Computed values

Compound	Space group	System	experiment	Theory	Remark	Result
RbBrF₂	P6₃/mmc, No. 194	shear strain of +2.25% between the [0001] and [1-100] directions	-	DFT (LDA)	-	elastic strain energy -0.106 meV atom⁻¹; shear stress -0.062 GPa
CuHfO₃ (copper hafnium oxide)	R3c, No. 161	-	-	mBEEF	-	DOS within ~0.4 eV of E_F 0.327 states/eV per atom; near-E_F spin polarization -97.95 %; largest local magnetic moment (spin contribution) 0.644 μ_B
SnPb₃STeSe₂	Pmm2, No. 25	-	-	DFT (LDA)	-	calculated band gap 0.17 eV
HfRu₂Ge (hafnium ruthenium germanide)	Fm-3m, No. 225	-	-	rev-vdW-DF2	-	DOS within ~0.2 eV of E_F 0.106 states/eV per atom
CsZnAs (cesium zinc arsenide)	Cmcm, No. 63	-	-	DFT (LDA)	-	atomic volume 28.8 Å³/atom
ordered Cd₀.₈Mg₀.₂S	I-4m2, No. 119	-	-	DFT-HSE06	-	calculated E_g^dir 2.435 eV
ZnCuP2O7	P1	-	-	DFT-r2SCAN	-	m_e* 2.01 m₀
Ag-Al compound AgAl₅	C2/m, No. 12	-	-	r2SCAN+rVV10	-	DOS within ~0.2 eV of E_F 0.352 states/eV per atom
MgTi₂O₄ spinel	Fd-3m, No. 227	-1% [001] uniaxial strain	-	GFN1-xTB (tight binding)	-	frequency of the lowest Γ-point optical mode (negative values denote imaginary frequencies) 67.75 1/cm
ordered Hg₀.₂₅Zn₀.₇₅Se₀.₅Te₀.₅	R3m, No. 160	-1% [1-100] uniaxial strain	-	r2SCAN+D3(BJ)	-	elastic strain energy 0.490 meV atom⁻¹; longitudinal stress in uniaxial tension (+) or compression (−) -0.577 GPa
Sc-La-Pt-Al compound ScLaPt₂Al₂	P-3m1, No. 164	under 4 GPa pressure	-	DFT-PBEsol	without LO-TO splitting	ω_max(Γ) 345 1/cm
MgPb₅SSe₅	P2/m, No. 10	(001) in-plane biaxial strain of +4.5%	-	DFT-r2SCAN	-	frequency of the lowest Γ-point optical mode (negative values denote imaginary frequencies) -46.55 1/cm
BaMo₂O₄ (barium molybdenum oxide)	Imma, No. 74	-	-	PBEsol+DMFT	-	largest long-lived d-shell local moment in the paramagnetic state 2.697 μ_B; largest equal-time local magnetic moment of any d shell 2.884 μ_B
FeCu₄S₄ (iron copper sulfide)	I-42m, No. 121	+1% [001] uniaxial strain	-	HISS	-	magnetic moment per atom 0.44 μB per atom
nitrogen dioxide (NO₂)	P-1, No. 2	under 4 GPa pressure	NO2 (Im-3) at ambient pressure: highest zone-centre phonon = 1724 cm⁻¹ (Raman)	HSE06+D3	without LO-TO splitting	ω_max(Γ) 1912 1/cm
BaIr₂B₂ (barium iridium boride)	Fddd, No. 70	-	-	DFT (LDA)	-	atomic volume 15.6 Å³/atom
BaSn₂S₃ (barium tin sulfide)	I4/mmm, No. 139	-	-	PET-OMAD-S (machine-learned potential)	without LO-TO splitting	ω_max(Γ) 223 1/cm
Re2S2SeTe	P3m1	-	-	r2SCAN+rVV10	-	density ρ 9.149 g/cm³; average nearest-neighbor distance 2.470 angstrom; length of lattice vector a 3.184 angstrom; cell parameter along the c axis 13.30 angstrom; first-shell ⟨d⟩ at the Re site 2.432 angstrom
In₂NAs	P3m1, No. 156	+3% (10-10) biaxial strain, out-of-plane dimension fixed	-	TM	-	calculated band gap 0.00 eV
Zn4S2SeTe	P4mm	-	-	DFT (LDA)	-	DOS within ~0.2 eV of E_F 0.124 states/eV per atom
V2Pt	Fmmm	-	-	r2SCAN+SOC	-	formation enthalpy -0.38 eV atom⁻¹
Co-Ni compound CoNi₇	Cmmm, No. 65	-	-	r2SCAN+rVV10	doubtful: the run may have ended in a false, metastable or unconverged electronic or spin state	near-E_F spin polarization -66.68 %; largest local magnetic moment (spin contribution) 2.063 μ_B
Lu-Cu-Ga compound LuCuGa	P6₃/mmc, No. 194	-	-	PET-OMAD-S (machine-learned potential)	-	G_VRH 44.47 GPa; modulus of elasticity (Hill average) 113.3 GPa; VRH Poisson's ratio 0.275; longitudinal sound speed in the polycrystalline material 3.831 km s⁻¹; isotropic aggregate V_S 2.136 km s⁻¹; Debye temperature from elastic constants 272.7 K
InAlZnO4	R3m	-	-	DFT-HSE06	-	calculated E_g^dir 3.621 eV
GaSF	P3m1, No. 156	-	-	HSE06+D3	-	atomic volume 19.6 Å³/atom
PtNi	R-3m	-	PtNi (disordered, Fm-3m): saturation moment per atom = 0.25 μB (disordered, vibrating sample magnetometer)	r2SCAN+rVV10	-	magnetic moment per atom 0.56 μB per atom
211 MAX phase vanadium aluminum carbide	-	(11-20) in-plane biaxial strain of -1.5%	-	DFT-HSE06	-	frequency of the lowest Γ-point optical mode (negative values denote imaginary frequencies) 120.3 1/cm
ordered ReS₁.₂₅Se₀.₇₅	P3m1, No. 156	-	-	HSE06+D3(BJ)	-	calculated band gap 0.00 eV
NiZn2Si	I4/mmm	-	-	r2SCAN+rVV10	-	formation enthalpy -0.04 eV atom⁻¹
ordered GeZr₀.₅Ti₀.₅O₄	Imm2, No. 44	-	-	DD-RSH-CAM	-	calculated E_g^dir 4.562 eV
HfTaW2Si2	Fmm2	-	-	OFR2	-	formation enthalpy -0.36 eV atom⁻¹
Ti-Nb compound TiNb₅	P-6m2, No. 187	-	-	DFT-r2SCAN	-	formation enthalpy 0.16 eV atom⁻¹